Computed values

## HfS2 (hafnium disulfide), free-standing 2D crystal
GGA-PBEsol results
lattice constant a: 3.491 Å
height between the outermost atoms: 3.130 Å

## VRh2Sn (I4/mmm), (100) surface, 4.0 Å film
GGA-PBEsol results
density of states within about 0.2 eV of the Fermi level: 0.942 states/eV per atom
largest spin moment on one atom: 0.000 μB

## Al5AsGaP5 (Pmm2), neutral P antisite on the Al site (next to 4 P), cell size N_atoms = 24
r²SCAN results
remark: doubtful
net spin moment of the cell: 0.083 μB

## AlGa5N6 (P3m1), substitutional P on the N site (site 5 of 6), 1 in every 24 substituted
rSCAN results
calculated widest gap near the Fermi level: 1.887 eV
calculated gap between filled and empty levels: 1.887 eV

## Ge2SiSn(11-20) (R3m), hydrogen-terminated film, 6.3 Å thick
PET-MAD-S 1.6 (machine-learned potential) results
surface energy relative to the bulk and H2 molecules: 0.344 J/m²

## CdF6Sn (R-3)
GGA-PBE results
lattice constant a: 5.582 Å
lattice constant c: 14.84 Å
lab value: a = 5.37, c = 14.47 Å (diffraction)

## AlAsGa2P2(11-20) (P3m1), 7.8 Å thick film
rSCAN results
electron affinity: 4.23 eV

## AsGa2InP2 (Imm2), substitutional Si on the As site, 1 in every 5 substituted
GGA-PBEsol results
lattice constant a: 3.913 Å
lattice constant b: 4.005 Å
lattice constant c: 17.25 Å
mean distance from the doped site to its 4 nearest neighbours: 2.462 Å
change in volume per atom: -0.333 %